Simulation summary

Task: estimate the PBEsol result for orthorhombic indium aluminum phosphide (InAl3P4) in Amm2 (biaxially strained by +2% in the (100) plane, cell otherwise fixed) (remark: without LO-TO splitting).
Answer: highest zone-center phonon 404 cm-1

Task: estimate the PBEsol result for tetragonal U-Pb compound UPb in P4/mmm (remark: without LO-TO splitting).
Answer: highest zone-center phonon 126 cm-1

Q: What does SevenNet-l3i5 (machine-learned potential) give for tetragonal Co8MoNbRu4W2 in I4mm (remark: without LO-TO splitting)?
A: The highest zone-center phonon is 269 cm-1.

Q: What does PBEsol give for trigonal AlB2NSb2 in P3m1 (remark: without LO-TO splitting)?
A: The highest zone-center phonon is 830 cm-1.

When Si0.5Ge0.5 (diamond-type random alloy, Fd-3m) is measured, the highest zone-centre phonon is 490 cm⁻¹ (film, 300 K, Raman scattering).
Q: What does r²SCAN give for trigonal GeSi in P-3m1 (remark: without LO-TO splitting)?
A: The highest zone-center phonon is 482 cm-1.

Q: What does SevenNet-0 (machine-learned potential) give for orthorhombic Co-Ga-Al compound Co6GaAl5 in Cmmm (remark: without LO-TO splitting)?
A: The highest zone-center phonon is 348 cm-1.

Q: What does PET-OMat-S (machine-learned potential) give for PdNi3S4 in P-43m (remark: without LO-TO splitting)?
A: The highest zone-center phonon is 317 cm-1.

Q: What does PBEsol give for trigonal Co-Au-Sn compound CoAuSn2 in P-3m1 (remark: without LO-TO splitting)?
A: The highest zone-center phonon is 230 cm-1.

Task: estimate the PET-OMat-S (machine-learned potential) result for trigonal sodium chromium selenide (NaCrSe2) in P-3m1 (remark: without LO-TO splitting).
Answer: highest zone-center phonon 257 cm-1

Task: estimate the HSE06 result for tetragonal Ta-Fe-Cu compound Ta4FeCu3 in P4/mmm (remark: without LO-TO splitting).
Answer: highest zone-center phonon 209 cm-1

Task: estimate the r²SCAN result for PuSb in P63/mmc (remark: without LO-TO splitting).
Answer: highest zone-center phonon 130 cm-1

Task: estimate the PET-MAD-S 1.6 (machine-learned potential) result for monoclinic Ag5SbTe4 in C2/m (remark: without LO-TO splitting).
Answer: highest zone-center phonon 168 cm-1

Task: estimate the PBEsol result for tetragonal Pt-Rh-Al compound Pt2RhAl3 in P4/mmm (remark: without LO-TO splitting).
Answer: highest zone-center phonon 357 cm-1

Q: What does PBEsol give for cubic Nb-Ru-Co-Ga compound NbRuCoGa in F-43m (remark: without LO-TO splitting)?
A: The highest zone-center phonon is 209 cm-1.

Q: What does MACE-MPA-0 (machine-learned potential) give for monoclinic cadmium bismuth sulfide (CdBi2S4) in C2/m (remark: without LO-TO splitting)?
A: The highest zone-center phonon is 307 cm-1.

Task: estimate the MACE-MPA-0+D3(BJ) (machine-learned potential) result for wolframite-type GaO4Ta in P2/c (remark: without LO-TO splitting).
Answer: highest zone-center phonon 812 cm-1

Q: What does MACE-MPA-0+D3(BJ) (machine-learned potential) give for orthorhombic CaO5Si2 in Cmcm (remark: without LO-TO splitting)?
A: The highest zone-center phonon is 1154 cm-1.

Task: estimate the PET-OMat-S (machine-learned potential) result for tetragonal Ta-Fe-Al compound Ta2Fe3Al in P4/mmm (remark: without LO-TO splitting).
Answer: highest zone-center phonon 359 cm-1

Q: What does SevenNet-l3i5 (machine-learned potential) give for rhombohedral rubidium yttrium indium bromide (RbYIn2Br6) in R3 (remark: without LO-TO splitting)?
A: The highest zone-center phonon is 155 cm-1.

Task: estimate the HISS result for orthorhombic hafnium tungsten zirconium silicide (HfWZr2Si4) in Pmm2 (remark: without LO-TO splitting).
Answer: highest zone-center phonon 413 cm-1

Q: What does PBEsol give for tetragonal Ru-Ni compound Ru3Ni in P4/mmm (remark: without LO-TO splitting)?
A: The highest zone-center phonon is 246 cm-1.

Task: estimate the r2SCAN+D3(BJ) result for triclinic C38H40Cl6N6O2S2 in P-1 (at a pressure of 1 GPa) (remark: without LO-TO splitting).
Answer: highest zone-center phonon 3200 cm-1

Task: estimate the MACE-MPA-0 (machine-learned potential) result for trigonal Mg-Pt-Ag compound Mg6Pt2Ag in P-3m1 (remark: without LO-TO splitting).
Answer: highest zone-center phonon 295 cm-1

Q: What does PET-OMat-S (machine-learned potential) give for monoclinic calcium hafnium selenide (Ca2HfSe4) in P2_1/m (remark: without LO-TO splitting)?
A: The highest zone-center phonon is 272 cm-1.

Task: estimate the PET-OMat-S (machine-learned potential) result for tetragonal iron titanium silicide (FeTi2Si2) in P4/mbm (remark: without LO-TO splitting).
Answer: highest zone-center phonon 469 cm-1

Task: estimate the MACE-MPA-0 (machine-learned potential) result for monoclinic As3AuO8 in C2/m (remark: without LO-TO splitting).
Answer: highest zone-center phonon 817 cm-1

Q: What does PBEsol give for orthorhombic Ba4Bi2CdN2Sr in Cmmm (remark: without LO-TO splitting)?
A: The highest zone-center phonon is 438 cm-1.

Task: estimate the EAM (force field) result for Au7Ag2 in P-31m (remark: without LO-TO splitting).
Answer: highest zone-center phonon 150 cm-1

Q: What does PET-OMat-S (machine-learned potential) give for tetragonal niobium silicide (Nb4Si3) in I4/mmm (remark: without LO-TO splitting)?
A: The highest zone-center phonon is 329 cm-1.

Task: estimate the PET-OMat-S (machine-learned potential) result for orthorhombic Fe-Co-Pd compound Fe2CoPd in Cmmm (remark: without LO-TO splitting).
Answer: highest zone-center phonon 298 cm-1

Q: What does PBEsol give for monoclinic AsB4N2P in Cm (remark: without LO-TO splitting)?
A: The highest zone-center phonon is 960 cm-1.

Q: What does MACE-MPA-0 (machine-learned potential) give for rhombohedral lead iridium bismuth oxide (Pb2IrBiO6) in R-3 (remark: without LO-TO splitting)?
A: The highest zone-center phonon is 557 cm-1.